DFT results

formula; space group; system; method; remark; magnetic moment [μB per atom]; lab value
CoCu₂Ti; Pmmm; -; DFT (PBEsol); -; 0.1; -
F₁₁FeKZr₂; C2/m; -; PBE+U; -; 0.3; -
CoCu; Pm3̄m; at 10 gigapascals; DFT (PBE); -; 0.7; -
NbRuCo3Cu3; P-4m2; -; DFT (PBEsol); -; 0.5; -
BaFeO₃; Pm3̄m; [001], [110] shear strain component = +0.75%; DFT (PBE); -; 0.7; unstrained BaFeO3 (cubic perovskite, Pm-3m): saturation moment per atom 0.7 μB (powder, in a saturating field, magnetisation)
cubic LaCoO3; Pm-3m; -; WC; doubtful; 0.3; LaCoO3 (phase not stated): saturation moment per atom 0.14 μB (epitaxial film under tensile strain)
B₄CdFe₄Pb; Cmmm; at 16 gigapascals; DFT (PBE); -; 0.4; -
Mo₃ReS₈; P6̄m2; under biaxial strain of +3% in the (0001) plane; r2SCAN meta-GGA; -; 0.1; -
KV₃O₈ (potassium trivanadate); P2₁/m; -; PBE+U; -; 0.0; -
L21 AlCrRu₂; -; -; DFT (PBEsol); not the ground state; 0.3; -
HfZr2VS8; Amm2; -; DFT (PBEsol); -; 0.1; -
cubic dipotassium hexabromorhenate; Fm3̄m; under biaxial strain of -1% in the (111) plane; DFT (PBE); not the ground state; 0.3; -
Cl₄CuZn; P4̄m2; under biaxial strain of -1.5% in the (001) plane; PBE+D3(BJ); -; 0.1; -
NiBr2; R-3m; -; DFT-LDA; -; 0.7; -
MgMnSeTe; Pm; uniaxial [001] strain of -1%; DFT (PBE); -; 0.0; -
CoRuSn₂; P2₁; under biaxial strain of -0.5% in the (010) plane; DFT (PBE); -; 0.3; -
Ag₃Ti; Pm3̄m; -; DFT (PBE); -; 0.5; -
TiAs (titanium monoarsenide); P6₃/mmc; -; DFT (PBE); -; 0.1; -
IrS₄V; P2₁/c; at 5 gigapascals; DFT-LDA; -; 0.2; -
VCl₃ (vanadium trichloride); -; freestanding sheet; revTPSS; not the ground state; 0.0; -
HfMoO₄; Cmmm; at 8 gigapascals; r2SCAN meta-GGA; -; 0.3; -
NiO₃Sb; R3c; -; DFT-LDA; not the ground state; 0.3; -
La2ZnVO6; P4/mmm; on the lattice of Nd2ZnVO6; DFT (PBEsol); -; 0.1; -
O₈TiV₃; P2/m; under biaxial strain of -1.5% in the (001) plane; revPBE; -; 0.2; -
Au₃Co₂In₃; P3m1; uniaxial [0001] strain of -1.5%; DFT-LDA; -; 0.3; -
CuMgO₂; P6̄m2; -; AM05; -; 0.1; -
AgBaF₇Mn₂; Imma; -; r2SCAN meta-GGA; -; 0.0; -
CoFe₃MnNi₃; Pmm2; at 3 gigapascals; WC; -; 1.7; -
Fe₂Ni₅Pt; P4/mmm; -; DFT-LDA; -; 1.2; -
MnS (manganous sulfide); R3̄m; -; PBE+U; -; 0.0; -
high-temperature hexagonal caesium copper trichloride; -; in the unit cell of CsCuBr₃; DFT (PBEsol); doubtful; 0.2; -
MnFePt3Ni3; P-4m2; -; r2SCAN meta-GGA; -; 1.3; -